First-principles data

crystal  space group  theory  result  expt.
Sr2AlSbO6  Fm-3m  r2SCANh  theoretical minimum direct energy gap 4.20 eV; calculated density 5.99 g/cc; energy relative to competing phases -32 meV atom⁻¹  -
CrO  Cccm  r2SCAN+U+rVV10  heat of formation -1.90 eV per atom  -
Rb$_2$Y$_2$SnS$_6$ (rubidium yttrium tin sulfide)  P-31m, #162  hybrid DFT (HSE06)  theoretical band gap E$_g$ 2.34 eV  -
rock-salt AgO  -  DFT-PBE  atomic volume 12.8 Å3/atom  AgO (C2/c): volume 13.33 Å³/atom (diffraction)
TlSbSe2  P-1  r2SCAN+rVV10  modulus of rigidity (G) 11.2 GPa; modulus of elasticity 29.4 GPa  -
CdZnAsBr$_7$  P6$_3$mc, #186  r2SCAN+D4  calculated density 4.07 g/cc; energy relative to competing phases 128 meV atom⁻¹  -
Na$_2$Yb$_7$As$_6$ (sodium ytterbium arsenide)  R-3, #148  DFT-PBE  heat of formation -1.01 eV per atom  -
MoI$_3$ (molybdenum iodide)  P6$_3$/mcm, #193  r2SCAN+rVV10  atomic volume 36.1 Å3/atom  -
MnVO$_4$ (manganese vanadium oxide)  C2/c, #15  DFT-PBE  atomic volume 12.7 Å3/atom  -
Os-In-Ga compound OsInGa$_2$  P4$_2$nm, #102  DFT (r2SCAN)  calculated density 9.40 g/cc; energy relative to competing phases 53 meV atom⁻¹; crystal binding energy relative to isolated atoms 4.22 eV per atom  -
Y-Sc-Pd compound YScPd$_2$  Fm-3m, #225  DFT (r2SCAN)  bulk modulus B 106 GPa  -
KSrCl$_3$ (potassium strontium chloride)  R3c, #161  hybrid DFT (HSE06)  theoretical band gap E$_g$ 6.71 eV  -